MACE-MPA-0 (machine-learned potential) run on PdMoGe in P4/nmm finished: volume = 15.8 Å³/atom
DFT (PBE) run on Ti6ZrN7 in R-3m, -0.75% [1-100] uniaxial strain finished: volume = 9.9 Å³/atom
GFN1-xTB (tight binding) run on ordered In0.5Ga0.5As0.75P0.25 in P3m1 finished: volume = 24.8 Å³/atom
DFT (PBEsol) run on A15 Mo3Si finished: volume = 14.4 Å³/atom [observed: volume = 14.64 Å³/atom (diffraction)]
DFT (PBEsol) run on WMo2Pt6 in C2/m, -0.8% uniaxial strain along [001] finished: volume = 14.8 Å³/atom
DFT (PBE) run on NbV2TiO8 in C2/m, -1% biaxial strain parallel to (010) finished: volume = 10.6 Å³/atom
DFT (PBE) run on GaCr3O in Pm-3m, P = 10 GPa finished: volume = 10.8 Å³/atom
DFT (PBE) run on cubic ZrO2, P = 2.5 GPa finished: volume = 11.1 Å³/atom [observed: ZrO2 (Fm-3m) at ambient pressure: volume = 11.34 Å³/atom (diffraction)]